Computed values

r2SCAN meta-GGA run on AlFe3 [P4/mmm] finished: density = 6.61 g/cm³, energy above competing phases = 49 meV/atom, cohesive energy = 4.54 eV/atom, states at Fermi level = 0.46 per eV per atom; vs measured: AlFe3 (Fm-3m): density 6.648 g/cm³ (X-ray)
HSE06 hybrid DFT run on Li4Cd2Sn2SeS7 [P1] finished: calculated band gap = 2.8 eV
r2SCAN meta-GGA run on Ti8HfSc3Mn4O24 [R3] (remark: the magnetic order is undecided) finished: net moment = 0.4 μB/atom
r2SCAN meta-GGA run on AlPt2Li [P4/mmm], (112) face finished: surface energy = 1.7 J/m2
band alignment (HSE06, as a correction to r2SCAN+rVV10) run on WRb2S4 [P2_1/m], (10-1) face, against: water finished: margin for making hydrogen at pH 7 by HSE06 = 1.76 eV, margin for making oxygen at pH 7 by HSE06 = -0.08 eV, limiting margin for splitting neutral water by HSE06 at the most stable face = -0.08 eV
r2SCAN meta-GGA run on Ag2GaAl2C [P-3] finished: volume = 16 Å³/atom
HSE06 hybrid DFT run on MgB2F8 [C2/m] finished: calculated band gap = 10.8 eV
r2SCAN+U run on Cu3Ba4O7 [I-43m] finished: density = 6.15 g/cm³
r2SCAN meta-GGA run on Zn20W6ON24Te [P3] finished: volume = 13 Å³/atom
HSE06 hybrid DFT run on Y3SbO7 [Cmcm] finished: calculated band gap = 4.9 eV
r2SCAN meta-GGA run on PrNbO4 [C2/c] finished: elongation of the equilibrium shape = 1.08, flatness of the equilibrium shape = 1.36, share of the equilibrium shape on its main form of face = 27 %, mean surface energy of the equilibrium shape = 1.06 J/m², formation energy of a 5 nm particle = -3.260 eV per atom, sphericity of the equilibrium shape = 0.92
DFT (PBEsol) run on Ga2Ir3Nb [C2/m] finished: bulk modulus = 229 GPa
r2SCAN meta-GGA run on Sn3Ca2O8 [C2/m], (31-1) face finished: surface energy = 1.0 J/m2
r2SCAN+rVV10 run on LiHg2Cd8MoS12 [P1] (remark: the magnetic order is undecided) finished: net moment = 0.1 μB/atom
r2SCAN+rVV10 run on SrBa2Cs2O4 [P3m1] finished: bulk modulus = 35 GPa
r2SCAN meta-GGA run on Sr3AsN [Pnma], (100) face finished: ionization energy = 1.8 eV
HSE06 hybrid DFT run on Ga2ZnGeAs4 [P-42c] finished: calculated least direct gap = 0.92 eV
r2SCAN meta-GGA run on Rh5MnY2B2 [P4/mbm] finished: volume = 14 Å³/atom
DFT (PBEsol) run on Ta2C [P-3m1] finished: volume = 14 Å³/atom
r2SCAN meta-GGA run on Bi2Rh3Sc2 [I4/mmm] finished: energy of formation = -0.7 eV/atom
r2SCAN meta-GGA run on RbTl3Cr2V2Cl12 [Pm], (100) surface finished: surface energy = 0.1 J/m2
r2SCAN+D4 run on SbAs7S6 [Pm] finished: net moment = 0.0 μB/atom
r2SCAN meta-GGA run on LaCuSi [P63/mmc] finished: volume = 22 Å³/atom; vs measured: volume 21.41 Å³/atom (diffraction)
HSE06 hybrid DFT run on Ti6Cu2O13 [C2/m] finished: calculated band gap = 2.4 eV
r2SCAN meta-GGA run on Pt14CuGe [P2/m], (12-2) surface finished: surface energy = 1.6 J/m2
r2SCAN+rVV10 run on MoNbAlO6 [Cmmm] finished: volume = 10 Å³/atom
r2SCAN meta-GGA run on Ta8Ir8Sr3Ba12KO48 [F-43m], (100) face finished: surface energy = 1.4 J/m2
r2SCAN+rVV10 run on Dy2Mg2NiCuBi4 [R3m], (0001) surface, no spin finished: surface energy = 1.1 J/m2
HSE06 hybrid DFT run on In23EuAs8Se23Br [Cm] finished: calculated band gap = 0.9 eV
r2SCAN+rVV10 run on Li2CuCl4 [Imma] finished: density = 2.75 g/cm³, energy above competing phases = 86 meV/atom, cohesive energy = 3.28 eV/atom
r2SCAN meta-GGA run on TaTi2ScZn2O10 [Pbcm], (102) face finished: surface energy = 0.9 J/m2
r2SCAN meta-GGA run on GaInIrNiAc [P4/nmm], (112) face finished: adsorption energy of whole CH4 in r2SCAN = -0.20 eV